Computed values

Q: What does a Pourbaix diagram (r²SCAN, with tabulated energies of ions and oxides) give for SrCeH4 in P4/mmm (pH: 7)?
A: The driving force to decompose in water at pH 7 and 0 V is 1.45 eV per atom, the share of its atoms other than O and H that dissolve or leave as gas at pH 7 and 0 V is 100 % and the volume of the solids with oxygen that it turns into at pH 7 and 0 V, over its own is 0.0.

Q: What does DFT-HSE06 give for post-spinel NaMn2O4?
A: The calculated least direct gap is 2.16 eV.

Task: estimate the r²SCAN+rVV10 result for HfTe4 in P4/mcc.
Answer: bulk modulus 32 GPa

Q: What does r²SCAN+DMFT at 600 K with a fixed double counting give for Mo2NiB2 in Immm?
A: The magnetic ions' share of the states at the poorer edge of the gap by DMFT, taken as 0 if there is no gap or a wide band sets it is 0.00 %.

Task: estimate the r²SCAN+rVV10 result for CdPo in F-43m.
Answer: bulk modulus 37 GPa

Task: estimate the DFT-HSE06 result for BaMo4Sb2O16 in C2/c.
Answer: calculated band gap 3.5 eV

Task: estimate the DFT-r2SCAN result for LaAuSn2 in P4/nmm.
Answer: bulk modulus 60 GPa

Task: estimate the DFT-r2SCAN result for Sc2HfN2 in R-3m.
Answer: density 6.95 g/cm³, cohesive energy 6.48 eV/atom and states at Fermi level 0.369 per eV per atom

Q: What does G0W0 from HSE06 give for ordered Ga0.5Al0.5N in P3m1?
A: The least direct gap by G0W0 from HSE06 is 5.01 eV and the excess of the least direct gap over the band gap by G0W0 from HSE06 is 0.00 eV.

Q: What does DFT-r2SCAN give for MoTe2O7 in P21/c?
A: The density is 5.13 g/cm³, the energy above competing phases is -9 meV/atom and the cohesive energy is 4.48 eV/atom.

Q: What does r²SCAN+DMFT at 600 K with a fixed double counting, paramagnetic give for Lu5Ni2Bi in I4/mcm?
A: The paramagnet's gap by DMFT is 0.0 eV, the mass enhancement by DMFT is 1.03, the electronic heat capacity coefficient γ by DMFT, per formula unit is 18.9 mJ/(mol K²), the largest instantaneous local moment along one axis by DMFT is 1.00 μB and the paramagnet's largest lasting local moment along one axis by DMFT is 0.03 μB.

Task: estimate the DFT-r2SCAN result for MnCo2Ga3 in P4/mmm.
Answer: largest atomic moment 3.33 μB, magnetisation 0.00 T, size of the spin polarisation at Fermi level 0.00 % and lead of parallel spins over the best other order -9 meV per magnetic atom